Calculated properties

When a neutral O vacancy (4-fold site) in Sr2ScSbO6 (C2/m) (30-atom cell, from the pure elements) is calculated with r2SCAN, the defect formation energy is 4.51 eV.
We ran r2SCAN on the Ca(Y) defect in YZn₆Ga₂ (P4/mmm) (1 in 4) and found that its a-axis lattice constant is 4.035 Å, its lattice constant c is 9.046 Å, its mean dopant-site bond length (CN = 16) is 3.259 Å and its ΔV/V (per-atom volumes) is 0.591 %.
When the N(O) defect (next to 2 Ti and 1 W) in WTiO₄ (I4̄m2) (25% N) is calculated with LDA, the electronic density of states near the Fermi level (within about 0.4 eV) is 0.464 states/eV per atom.
When Ba2Ca7 (P-31m) is calculated with PBEsol, the calculated VBM–CBM gap is 0.00 eV.
We ran PBEsol on the (112̄0) NaScS₂ surface (R3̄m) (5.6 Å film) and found that its E_vac − E_CBM is 3.42 eV.
We ran HSE12s+SOC on La₂Al₄SnSi₃ (Amm2) and found that its V/N is 20.6 A^3/atom.
We ran PBEsol on a neutral Sb-on-Se antisite in a sheet of SbSe2 (48-atom cell) and found that its calculated HOMO-LUMO energy gap ΔEHL is 0.000 eV.
When the Cu(Hf) defect in rock-salt HfN (Fm3̄m) (1 in 27) is calculated with PBEsol (remark: doubtful), the electronic density of states near the Fermi level (within about 0.4 eV) is 0.257 states/eV per atom.
We ran PBEsol on the (11-20) surface of CrMoCN (P3m1) (4.2 Å film) and found that its surface energy per unit area is 2.92 J m⁻².
We ran SOGGA on the (100) NpOSe surface (P4/nmm) (9.5 Å film) (remark: doubtful: it includes the strain energy of another functional's geometry) and found that its surface energy per unit area is 1.15 J m⁻².
When Hf₃In₅ (Cmmm) is calculated with HSE12+SOC, the electronic density of states near the Fermi level (within about 0.4 eV) is 0.395 states/eV per atom.
We ran PBEsol on the (010) surface of V2Pt3Pd (Cmmm) (11.4 Å film) and found that its magnetic moment is 0.30 μB/atom.
When Pd substituting for Co (5-fold site) in YCo2Ge2 (Cmme) (1 in 12) is calculated with SG4, the electronic density of states near the Fermi level (within about 0.4 eV) is 0.735 states/eV per atom.
We ran PBEsol on SnHfSi₂O₇ (C2) and found that its calculated largest energy gap near the Fermi level is 3.075 eV and its calculated HOMO-LUMO energy gap ΔEHL is 3.075 eV.
We ran PBEsol+DMFT on the Al(Ga) defect in FeCo₂Ga (Fm3̄m) (1 in 8) and found that its max. long-lived d moment (PM state) is 2.624 Bohr magnetons and its max. d-shell μ_inst is 2.820 Bohr magnetons.
We ran PBEsol on the As(Ge) defect (5-fold site) in ZrNi₂Ge₃ (I4/mmm) (1 in 12) and found that its electronic density of states near the Fermi level (within about 0.4 eV) is 0.390 states/eV per atom.
We ran r2SCAN on Pd2AgSn2 (P-3m1) and found that its electronic density of states near the Fermi level (within about 0.2 eV) is 0.291 states/eV per atom.
When ScInCr₂O₈ (P3̄m1) is calculated with PBEsol, the strong-absorption onset (α = 10 μm⁻¹) is 1.867 eV, the optical reflectivity at a wavelength of 589 nm is 29.33 %, the optical constant n at 589 nm is 2.927, the optical extinction coefficient at a wavelength of 589 nm is 1.071, the optical constant n at 193 nm is 1.953 and the optical extinction coefficient at a wavelength of 193 nm is 1.828.
When the Se(O) defect (site 2 of 3) in SrTa₄O₁₁ (P6₃22) (1 in 22) is calculated with PBEsol, the substitution energy is 5.05 eV.
When a (110) film of TiIrO4 (about 9 Å thick ({100} on the underlying tetragonal axes)) is calculated with PBEsol, the electronic density of states near the Fermi level (within about 0.2 eV) is 0.556 states/eV per atom.
When Hf₂TiSnTe₆S₂ (P2/m) is calculated with SOGGA (remark: doubtful: it includes the strain energy of another functional's geometry), the E_mix (ref. Hf₂TiSnS₈ and Hf₂TiSnTe₈, both P2/m) is 1.922 meV/atom.
We ran HSE06 on RuCo₂Ni₂ (C2/m) and found that its calculated VBM–CBM gap is 0.00 eV.
We ran MACE-MPA-0 (machine-learned potential) on CaZnSn (Pnma) and found that its V/N is 24.1 A^3/atom. Experiment gives CaZnSn (P63mc) a volume of 23.86 Å³/atom (diffraction).
When the neutral V(Zn) defect in Sc₄AgZn₂Al (R3̄m) (32-atom cell) is calculated with vdW-DF3-opt2, the electronic density of states near the Fermi level (within about 0.4 eV) is 0.894 states/eV per atom.